DFT (LDA) run on Na3SeH in Pm-3m finished: volume per atom = 17 Å3/atom
DFT-r2SCAN run on ZrVN2 in P3m1 finished: volume per atom = 10 Å3/atom
DFT-PBEsol run on La2ScAlO6 in R-3 finished: volume per atom = 12 Å3/atom
PET-OMat-S (machine-learned potential) run on 1T-palladium diselenide in P-3m1, +2% uniaxial deformation along [1-100] finished: volume per atom = 21 Å3/atom; vs expt.: unstrained PdSe2 (Pbca): volume = 21.20 Å³/atom (diffraction)
r2SCAN+D3(BJ)-ATM run on NbPd5Si in P4/mmm finished: volume per atom = 15 Å3/atom
DFT (LDA) run on Ba2CdZnO2S2 in P3m1 finished: volume per atom = 22 Å3/atom
DFT-r2SCAN run on CrCu2ZnN in P4/mmm, -3% equibiaxial strain in (001) (remark: doubtful) finished: volume per atom = 12 Å3/atom
PET-OMat-S (machine-learned potential) run on Pb2SnZnTe4 in P4/mmm, pressure: 2 GPa finished: volume per atom = 31 Å3/atom
DFT-r2SCAN run on hexagonal dicobalt germanide in P63/mmc finished: volume per atom = 11 Å3/atom
DFT-HSE06 run on Y5ScNi2Zn4 in C2/m, +1% equibiaxial strain in (001) finished: volume per atom = 21 Å3/atom
PET-MAD-S 1.6+D3(BJ) (machine-learned potential) run on C4F6 in R-3m, pressure: 1.5 GPa finished: volume per atom = 12 Å3/atom
DFT-r2SCAN run on Cu4SnSb in P4mm finished: volume per atom = 16 Å3/atom
DFT (LDA) run on BaAg2As2 in I4/mmm, pressure: 4 GPa finished: volume per atom = 21 Å3/atom; vs expt.: BaAg2As2 (I4/mmm) at ambient pressure: volume = 23.02 Å³/atom (295 K, diffraction)
MACE-MPA-0 (machine-learned potential) run on MnFe2Ni in P4/mmm, -1.6% biaxial strain in the (001) plane finished: volume per atom = 11 Å3/atom
DFT (LDA) run on BaSnO3 in R-3, at 20 GPa finished: volume per atom = 13 Å3/atom; vs expt.: BaSnO3 (Pm-3m) at ambient pressure: volume = 13.87 Å³/atom (diffraction)
DFT-PBEsol run on Ga4AlInN6 in R3, -1% equibiaxial strain in (11-20) finished: volume per atom = 12 Å3/atom
DFT-HSE06 run on UAuGa in P63/mmc finished: volume per atom = 20 Å3/atom
PET-OMat-S (machine-learned potential) run on Sc4RuAg3 in P4/mmm finished: volume per atom = 19 Å3/atom
PET-OMat-S (machine-learned potential) run on filled skutterudite LaOs4As12, -0.8% uniaxial deformation along [111] finished: volume per atom = 19 Å3/atom
DFT-PBEsol run on SnGe5Pb2 in Pmm2, -2.25% uniaxial deformation along [001] finished: volume per atom = 28 Å3/atom
r2SCAN0+SOC run on MgBi2O4 in C2/m, pressure: 3 GPa finished: volume per atom = 14 Å3/atom
DFT-PBEsol run on Fe6O in P-31m finished: volume per atom = 11 Å3/atom
rev-vdW-DF2 run on GeI3 in R-3, +3% biaxial strain in the (10-10) plane finished: volume per atom = 45 Å3/atom
vdW-DF3-opt1 run on CoIrAgAl3 in I4/mmm finished: volume per atom = 14 Å3/atom
DFT-r2SCAN run on Hg3ZnS2Se2 in P3m1 (remark: doubtful) finished: volume per atom = 26 Å3/atom
DFT-r2SCAN run on antiperovskite Ba3SnO in Pm-3m finished: volume per atom = 33 Å3/atom; vs expt.: volume = 32.34 Å³/atom (diffraction)
HSE06+D3 run on ZrTi3Se12 in Cm, +1% uniaxial strain along [100] finished: volume per atom = 22 Å3/atom
DFT-PBEsol run on LaHfSbO6 in P312 finished: volume per atom = 14 Å3/atom
DFT-r2SCAN run on YCuSe2 in C2/m finished: volume per atom = 23 Å3/atom
DFT-PBEsol run on BaSrAl4S8 in C222, +1% equibiaxial strain in (100) finished: volume per atom = 24 Å3/atom
SevenNet-l3i5 (machine-learned potential) run on Ti3VMo4Pd4 in Pmm2 finished: volume per atom = 16 Å3/atom
GAM run on TiNi5Cu2 in I4/mmm finished: volume per atom = 12 Å3/atom